At the HSE06 level, GaAlAsP in R3m shows a calculated direct band gap of 2.23 eV. According to HSE06, fluorite HfO₂ has a calculated direct band gap of 5.41 eV. In experiments on HfO2 (phase not stated), the smallest direct gap is 5.9 eV. At the HSE06 level, Ba₃Ag₂S₄ in C2/m shows a calculated direct band gap of 2.69 eV. At the r2SCAN0 level, Ba₇CdAl₁₆O₃₂ in P1 shows a calculated direct band gap of 6.07 eV, a density of 4.13 g/cm3 and a decomposition energy (negative if stable) of 21 meV/atom. According to HSE06+D3, PbSbO₂I in Cmcm has a calculated direct band gap of 2.68 eV, a calculated band gap with SOC of 2.23 eV, a density of 7.79 g/cm3 and a decomposition energy (negative if stable) of -54 meV/atom. In experiments on PbSbO2I (alloy, I4/mmm), the band gap is 2.48 eV (UV/Vis diffuse reflectance). According to r2SCAN+U, α-FeSO4 in Cmcm has a calculated direct band gap of 3.28 eV. According to HSE06, MgCdSn₂P₄ in I-4 has a calculated direct band gap of 1.67 eV and a calculated band gap with SOC of 1.66 eV. At the HSE06 level, SnGeS₂ in Pmc2₁ shows a calculated direct band gap of 1.65 eV and a calculated band gap with SOC of 1.24 eV.